{"formula": "trigonal GeSiCSn", "sg": "P3m1", "xc": "HSE06", "remark": "without LO-TO splitting", "ω_max(Γ) [cm-1]": 715}
{"formula": "rhombohedral CoPtF6 (cobalt platinum fluoride)", "sg": "R-3", "case": "under biaxial strain of -0.8% in the (10-10) plane", "xc": "PBEsol", "remark": "without LO-TO splitting", "ω_max(Γ) [cm-1]": 550}
{"formula": "rhombohedral YScO3 (yttrium scandium oxide)", "sg": "R32", "xc": "r²SCAN", "remark": "without LO-TO splitting", "ω_max(Γ) [cm-1]": 612}
{"formula": "orthorhombic AsNO", "sg": "I212121", "xc": "r²SCAN", "remark": "without LO-TO splitting", "ω_max(Γ) [cm-1]": 991}
{"formula": "GdZn2Al2", "sg": "I4/mmm", "xc": "PET-OMat-S (machine-learned potential)", "remark": "without LO-TO splitting", "ω_max(Γ) [cm-1]": 283}
{"formula": "tetragonal RbCdAs (rubidium cadmium arsenide)", "sg": "P4/nmm", "xc": "PBEsol", "remark": "without LO-TO splitting", "ω_max(Γ) [cm-1]": 170}
{"formula": "tetragonal Sc-Zr-In compound Sc2ZrIn", "sg": "P4/mmm", "case": "(001)-plane biaxial strain: +2%, cell clamped out of plane", "xc": "PBEsol", "remark": "without LO-TO splitting", "ω_max(Γ) [cm-1]": 201}
{"formula": "gamma-CsPbI3", "case": "under biaxial strain of +0.5% in the (001) plane", "xc": "HSE06", "remark": "without LO-TO splitting", "ω_max(Γ) [cm-1]": 114}
{"formula": "rhombohedral Sc2InSe (scandium indium selenide)", "sg": "R3m", "xc": "HSE06", "remark": "without LO-TO splitting", "ω_max(Γ) [cm-1]": 270}
{"formula": "rhombohedral KCO3", "sg": "R-3c", "xc": "SevenNet-l3i5 (machine-learned potential)", "remark": "without LO-TO splitting", "ω_max(Γ) [cm-1]": 1387}
{"formula": "NbCoNiAl", "sg": "F-43m", "case": "at 1.5 GPa", "xc": "HSE06", "remark": "doubtful; without LO-TO splitting", "ω_max(Γ) [cm-1]": 308}
{"formula": "cubic Rb3GaH6 (rubidium gallium hydride)", "sg": "Fm-3m", "xc": "r²SCAN", "remark": "without LO-TO splitting", "ω_max(Γ) [cm-1]": 1549}
{"formula": "TaNi5", "sg": "P-62m", "case": "on the lattice of VNi5", "xc": "HSE06", "remark": "without LO-TO splitting", "ω_max(Γ) [cm-1]": 334}
{"formula": "trigonal HfSnSe2Te2", "sg": "P-3m1", "case": "uniaxially strained by -3.6% along [0001]", "xc": "rVV10", "remark": "without LO-TO splitting", "ω_max(Γ) [cm-1]": 220}
{"formula": "hexagonal MgZrAu2Si2 (magnesium zirconium gold silicide)", "sg": "P-6m2", "xc": "MACE-MPA-0 (machine-learned potential)", "remark": "without LO-TO splitting", "ω_max(Γ) [cm-1]": 269}
{"formula": "monoclinic NaAlSe2O8", "sg": "C2/m", "xc": "PBEsol", "remark": "without LO-TO splitting", "ω_max(Γ) [cm-1]": 968}
{"formula": "tetragonal Ta-V-Cr-Ru compound TaVCrRu", "sg": "P4mm", "xc": "PBEsol", "remark": "without LO-TO splitting", "ω_max(Γ) [cm-1]": 335}
{"formula": "NbMo2", "sg": "Cmmm", "xc": "PET-OMAD-S (machine-learned potential)", "remark": "without LO-TO splitting", "ω_max(Γ) [cm-1]": 255}
{"formula": "MgNiPd2", "sg": "P4/mmm", "xc": "HSE06", "remark": "without LO-TO splitting", "ω_max(Γ) [cm-1]": 291}
{"formula": "cubic Nb-Rh-Cu compound NbRhCu4", "sg": "F-43m", "xc": "MACE-MPA-0 (machine-learned potential)", "remark": "without LO-TO splitting", "ω_max(Γ) [cm-1]": 323}
{"formula": "α-Zn2V2O7", "sg": "C2/c", "case": "under uniaxial strain of -1.5% in the [001] direction, other dimensions fixed", "xc": "r²SCAN", "remark": "without LO-TO splitting", "ω_max(Γ) [cm-1]": 984}
{"formula": "TiSi", "sg": "P4/mmm", "case": "on the lattice of TiAl", "xc": "PBEsol", "remark": "without LO-TO splitting", "ω_max(Γ) [cm-1]": 271}
{"formula": "trigonal Li-Sc-Bi compound Li3ScBi2", "sg": "P-3m1", "case": "at the lattice parameters of Li3TbBi2", "xc": "PBEsol", "remark": "without LO-TO splitting", "ω_max(Γ) [cm-1]": 359}
{"formula": "monoclinic Ga2Al2P3Sb", "sg": "C2", "case": "1.5 GPa", "xc": "GFN1-xTB (tight binding)", "remark": "without LO-TO splitting", "ω_max(Γ) [cm-1]": 422}
{"formula": "cubic Ag3TaSe4 (silver tantalum selenide)", "sg": "P-43m", "xc": "r²SCAN", "remark": "without LO-TO splitting", "ω_max(Γ) [cm-1]": 251}
{"formula": "hexagonal CsIrTe2 (cesium iridium telluride)", "sg": "P63/mmc", "xc": "r²SCAN", "remark": "without LO-TO splitting", "ω_max(Γ) [cm-1]": 173}
{"formula": "monoclinic Ca2MgAsClI2", "sg": "Pm", "xc": "BEEF-vdW", "remark": "without LO-TO splitting", "ω_max(Γ) [cm-1]": 320}
{"formula": "tetragonal Mg-Sc-Os compound Mg3Sc2Os", "sg": "P4/mmm", "xc": "MACE-MPA-0 (machine-learned potential)", "remark": "without LO-TO splitting", "ω_max(Γ) [cm-1]": 265}
{"formula": "HfZrSi2", "sg": "Amm2", "xc": "PBEsol", "remark": "without LO-TO splitting", "ω_max(Γ) [cm-1]": 412}
{"formula": "cubic Mg-Hf-Ir compound MgHfIr2", "sg": "Fm-3m", "xc": "optB88-vdW", "remark": "without LO-TO splitting", "ω_max(Γ) [cm-1]": 318}
{"formula": "beta-Ga2O3", "sg": "C2/m", "case": "under biaxial strain of +1% in the (001) plane", "xc": "PBEsol", "remark": "without LO-TO splitting", "ω_max(Γ) [cm-1]": 728, "measured": "unstrained Ga2O3 (monoclinic beta, C2/m): highest zone-centre phonon = 766.7 cm⁻¹ (single crystal, 300 K, Raman scattering)"}
{"formula": "In2SeS", "sg": "P2/m", "xc": "PET-OMAD-S (machine-learned potential)", "remark": "doubtful: it relaxed to a cell whose proportions differ from the given one's by over 8%; without LO-TO splitting", "ω_max(Γ) [cm-1]": 296}